NaLiAg2S2 in P-4m2 was studied in r2SCAN+rVV10, where its theoretical band gap equals 0.75 eV.
Within r2SCAN+rVV10, the lanthanum titanium iodide LaTiI6 in No. 146 (remark: the magnetic order is undecided) is found to have a site magnetic moment (max.) of 0.92 Bohr magnetons, a saturation magnetic polarisation Js of 0.04 T and a min(E_non-FM) − EFM of 0.0 meV per magnetic atom.
Within r2SCAN+U, TlBiFe2O5 in P4/mmm is found to have a site magnetic moment (max.) of 3.74 Bohr magnetons, a saturation magnetic polarisation Js of 0.00 T and a min(E_non-FM) − EFM of -270 meV per magnetic atom.
AgPbI3 in C2/m was studied in r2SCAN+rVV10, where its rigidity modulus equals 5 GPa and its elastic modulus (E) equals 15 GPa.
Within HSE06 hybrid DFT, the lutetium nitride LuN in No. 225 is found to have a theoretical band gap of 0.89 eV. When it is measured, the band gap is 1.55 eV (rock-salt).
CaFMnP in No. 129 (transition: Néel) was studied in PBE+U linear response, where its θCW (linear response) equals -2422 K and its spin-wave bandwidth (linear response) equals 110 meV.
the lutetium cobalt silicide LuCo3Si2 in No. 191 was studied in DFT (PBE), where its net magnetization equals 0.00 μ_B/atom.
Within r2SCAN meta-GGA, rock salt MgSe is found to have a volume per atom of 20.5 Å³ per atom.
Within r2SCAN meta-GGA, the titanium tungsten carbide TiWC2 in No. 194 is found to have a volume per atom of 10.5 Å³ per atom.
the indium hafnium oxide In4Hf3O12 in No. 2 was studied in r2SCAN meta-GGA, where its net magnetization equals 0.00 μ_B/atom.
Within r2SCAN+U, the calcium manganese oxide CaMn7O12 in No. 204 is found to have a bulk modulus B of 200 GPa. Experiment gives CaMn7O12 (rhombohedral quadruple perovskite, R-3) a bulk modulus of 190 GPa (single crystal, 300 K, high-pressure single-crystal XRD).
the copper niobium telluride CuNbTe2 in No. 186 was studied in HSE06 hybrid DFT, where its theoretical direct band gap equals 1.03 eV.
Within r2SCAN meta-GGA, the lithium yttrium scandium oxide Li2YScO4 in No. 91 is found to have a net magnetization of 0.00 μ_B/atom.
Within r2SCAN meta-GGA, LiEu2CuSb2 in Pmma is found to have a ΔHf of -0.95 eV per atom.
the calcium silicide Ca2Si in No. 225 was studied in DD-r2SCANH, where its theoretical band gap equals 1.18 eV. In the lab, Ca2Si (Pnma) shows a band gap of 0.9 eV (298 K).
the magnesium indium gallium oxide MgInGaO4 in No. 160 was studied in r2SCAN meta-GGA, where its ρ_calc equals 5.58 g cm⁻³, its energy above the lowest-energy combination of other phases equals 27 meV atom⁻¹ and its cohesive energy per atom equals 4.87 eV per atom.
Within r2SCAN meta-GGA, the cobalt aluminum hydride CoAlH6 in No. 148 is found to have a ρ_calc of 2.79 g cm⁻³, an energy above the lowest-energy combination of other phases of 201 meV atom⁻¹ and a cohesive energy per atom of 2.72 eV per atom.
RbSbSc2Se5 in No. 11 was studied in r2SCAN+rVV10, where its volume per atom equals 27.4 Å³ per atom.
AcNO2Th in No. 156 was studied in r2SCAN meta-GGA, where its ρ_calc equals 9.74 g cm⁻³, its energy above the lowest-energy combination of other phases equals 49 meV atom⁻¹ and its cohesive energy per atom equals 7.01 eV per atom.
Within HSE06 hybrid DFT, the sodium manganese chloride Na2Mn3Cl8 in No. 166 is found to have a ΔHf of -1.73 eV per atom.
the zirconium osmium antimonide ZrOsSb in No. 216 was studied in r2SCAN meta-GGA, where its ρ_calc equals 10.48 g cm⁻³, its energy above the lowest-energy combination of other phases equals 72 meV atom⁻¹, its cohesive energy per atom equals 5.92 eV per atom and its density of states at the Fermi energy equals 1.28 per eV per atom.
Within r2SCAN meta-GGA, intermetallic YCo in No. 194 is found to have a ΔHf of 0.09 eV per atom.
the thallium praseodymium silver telluride TlPrAg2Te3 in No. 160 was studied in HSE06 hybrid DFT (remark: 4f levels left out), where its theoretical direct band gap equals 1.48 eV.
Within r2SCAN meta-GGA, the manganese vanadium sulfide Mn4VS8 in No. 216 is found to have a net magnetization of 1.31 μ_B/atom.
Within r2SCAN meta-GGA, Ba2BrO3Tl in No. 187 is found to have a volume per atom of 23.9 Å³ per atom.
Ge3O7Rb2 in No. 148 was studied in HSE06 hybrid DFT, where its volume per atom equals 13.8 Å³ per atom.
2H-LiNbS2 in P63/mmc was studied in r2SCAN+rVV10, where its ρ_calc equals 4.34 g cm⁻³, its energy above the lowest-energy combination of other phases equals -66 meV atom⁻¹ and its cohesive energy per atom equals 5.16 eV per atom.
Within r2SCAN+U+rVV10, the lithium titanium chloride LiTiCl3 in No. 22 is found to have a ΔHf of -1.91 eV per atom.
the manganese chloride Mn2Cl5 in No. 4 was studied in r2SCAN+U+rVV10, where its ΔHf equals -1.39 eV per atom.
the copper nickel sulfide Cu3NiS4 in No. 121 was studied in DFT (PBEsol), where its net magnetization equals 0.00 μ_B/atom.
Within r2SCAN+U, Mn7O16Si in No. 13 is found to have a bulk modulus B of 240 GPa.
Within r2SCAN meta-GGA, the lithium bismuth oxide LiBiO2 in No. 111 is found to have a ρ_calc of 7.09 g cm⁻³, an energy above the lowest-energy combination of other phases of 34 meV atom⁻¹ and a cohesive energy per atom of 3.95 eV per atom.